First-principles data

ZrSSe, freestanding sheet by DFT (PBE) => ionization potential 5.7 eV
RbYOTe (space group Pmm2), ε_biax = -1.5% in the (001) plane by DFT (PBEsol) (remark: without LO-TO splitting) => highest zone-center phonon 408 cm-1
Ag2PbGeTe4 (space group Ama2) by HSE06@PBE => theoretical smallest direct gap 1.032 eV
ScPb2TaO6 (space group Amm2), +2.4% biaxial strain in the (010) plane by SevenNet-l3i5 (machine-learned potential) => volume 15 Å³/atom
ZrSiS (space group P4/nmm) by DFT (PBEsol) => volume 17 Å³/atom [measured: volume = 16.86 Å³/atom (diffraction)]
EuFe2PAs (space group I4mm), -0.8% [100] uniaxial strain by DFT (PBE) => lattice constant c 10.77 Å, density 7.619 g/cm³, mean distance to the nearest neighbour 2.401 Å, shortest distance from Eu to its first shell of neighbours 3.133 Å, longest distance from Eu to its first shell of neighbours 3.883 Å, mean transverse strain 0.392 %
delta-WN (space group P-6m2), (0001) biaxial strain, ε_∥ = +1.6%, ε_⊥ = 0 by DFT (PBEsol) (remark: doubtful) => energy relative to the unstrained cell 13.46 meV/atom
LiBiTe2 (space group R-3m) by PW91 => volume 30 Å³/atom
cubic perovskite PbHfO3 by DFT-LDA => electron effective mass 0.27 m_e
Ba3TaTi2O9 (space group P4/mmm), +1% biaxial strain in the (001) plane by MACE-MPA-0 (machine-learned potential) => energy relative to the unstrained cell 2.489 meV/atom, mean in-plane stress, positive in tension 2.859 GPa
MgCdSn2O6 (space group R3) by DFT-LDA => theoretical smallest direct gap 1.671 eV
YIn3Si2 (space group P6/mmm) by PET-OMat-S (machine-learned potential) (remark: without LO-TO splitting) => highest zone-center phonon 242 cm-1
GeBi3SbS7 (space group P3m1) by r2SCAN+rVV10 => electron effective mass 0.25 m_e
Y2TaNbO8 (space group P2) by DFT (PBEsol) => volume 12 Å³/atom
CuPt-ordered GaAlAs2 (space group R3m) by PBE0@PBE => theoretical smallest direct gap 2.224 eV
MoRu9 (space group P-6m2), ε_biax = -0.5% in the (0001) plane by r2SCAN meta-GGA => strain normal to the (0001) plane 0.290 %
Ti2Fe3Ga (space group P63/mmc) by PW91 (remark: doubtful) => magnetic moment 0.6 μB/atom
hexagonal ZnSe by PW91 => volume 23 Å³/atom [measured: volume = 22.39 Å³/atom (diffraction)]
alpha-CsCl (space group Pm-3m) by DFT (PBE) (remark: doubtful: it includes the strain energy of another functional's geometry) => energy relative to the rocksalt structure 67.58 meV/atom
W3ReS8 (space group P-6m2), under 1.5 GPa pressure by rVV10 => density of states within about 0.4 eV of the Fermi level 0.262 states/eV per atom
Zr4AgCu (space group C2/m), (010) biaxial strain, ε_∥ = +2.25%, ε_⊥ = 0 by DFT (PBEsol) => density of states within about 0.2 eV of the Fermi level 0.701 states/eV per atom, energy relative to the unstrained cell 15.09 meV/atom, mean in-plane stress, positive in tension 5.319 GPa
Fe3Co4PtPd4 (space group Pmm2), -0.75% biaxial strain in the (010) plane by r2SCAN meta-GGA => magnetic moment 1.5 μB/atom
PbZrO3 (space group Amm2) by r2SCAN meta-GGA => theoretical band gap 3.1 eV
TiNbMo2 (space group C2/m) by PET-OMat-S (machine-learned potential) => shear modulus (Hill average) 42.32 GPa, Young's modulus (Hill average) 118.1 GPa, Poisson's ratio (Hill average) 0.395, longitudinal speed of sound in a polycrystal 5.393 km/s, transverse speed of sound in a polycrystal 2.246 km/s, elastic Debye temperature 297.4 K